Mn₄Sc₂Si₅ in Ibam, no. 72; DFT-r2SCAN; volume per atom: 13.9 Å³ per atom
RbCeSe2 in P63/mmc; r2SCAN+rVV10; volume per atom: 32.9 Å³ per atom; vs experiment: RbCeSe2 (R-3m): volume 32.86 Å³/atom (153 K, diffraction)
Zn₄Ni₅Ta in P4/mmm, no. 123; DFT-r2SCAN; volume per atom: 12.1 Å³ per atom
Sm3NS3 in Pnma; DFT-r2SCAN; volume per atom: 22.3 Å³ per atom
Ag3CrBr2F6 in P-1; r2SCAN+U; volume per atom: 16.7 Å³ per atom
CsFeGaF6 in C2; r2SCAN+U; volume per atom: 18.0 Å³ per atom
ZnRb₂CsH₅ in I4/mcm, no. 140; DFT-r2SCAN; volume per atom: 20.8 Å³ per atom
InPdAu₂ in P4/mmm, no. 123; DFT-r2SCAN; volume per atom: 17.5 Å³ per atom